Calculated properties

The (100) surface of RbNa$_{2}$AuO$_{2}$ in Pnnm (11.2 Å thick film) was studied in DFT-PBEsol, where its calculated band gap equals 1.33 eV.
The (001) surface of Sr$_{2}$Ag in Pnma (11.1 Å thick film) was studied in HISS, where its work function equals 2.56 eV.
Within DFT-r2SCAN, Sb incorporated on the Bi sublattice (Sb$_{\mathrm{Bi}}$) in SrCuBi in P$\bar{6}$m2 (on 1 of 8 sublattice sites) is found to have a lattice constant a of 4.564 Å, a lattice constant c of 4.632 Å, a mean distance from the doped site to its 3 nearest neighbours of 2.568 Å and a change in volume per atom of -0.780 %.
A 2D sheet of Hf$_{3}$TiS$_{3}$Se$_{5}$ was studied in TM, where its ionization energy equals 5.74 eV.
ordered Cs$_{0.5}$Na$_{0.5}$C in Pbcm was studied in DFT-HSE06, where its calculated widest gap near the Fermi level equals 4.551 eV and its calculated gap between filled and empty levels equals 4.551 eV.
VRh in Cmmm was studied in PET-OMat-S (machine-learned potential), where its volume equals 13.7 Å³/atom. In the lab, VRh (P4/mmm) shows a volume of 13.58 Å³/atom (diffraction).
Ga$_{2}$S$_{2}$Te in I4$_{1}$md was studied in DFT-r2SCAN, where its energy of formation equals -0.70 eV/atom.
Within DFT-PBEsol, bcc Sr is found to have a density of states within about 0.4 eV of the Fermi level of 1.408 states/eV per atom.